Computed values

compound; symmetry; system; functional; remark; top optical phonon [cm⁻¹]; lab value
B4PAsSb2; Pmm2; at 12 GPa; r²SCAN; without LO-TO splitting; 768; -
rutile tin dioxide; P42/mnm; ε_[001] = -1%, uniaxial; MACE-MPA-0 (machine-learned potential); without LO-TO splitting; 708; unstrained SnO2 (rutile (cassiterite), P42/mnm): highest zone-centre phonon = 773 cm⁻¹ (Raman)
Cs2SnZn2Te4; C2/m; -; PET-MAD-S 1.6 (machine-learned potential); without LO-TO splitting; 191; -
ZrTiSi; Ima2; -; PET-MAD-S 1.6 (machine-learned potential); without LO-TO splitting; 363; -